First-principles data

[GFN1-xTB (tight binding)] 3R-WS2 (R3m), +2.4% shear strain between [11-20] and [1-100] (remark: without LO-TO splitting): ω_max(Γ) = 445 cm^-1; vs measured: unstrained WS2 (P63/mmc): highest zone-centre phonon = 438.3 cm⁻¹ (powder, 300 K, infrared reflectance)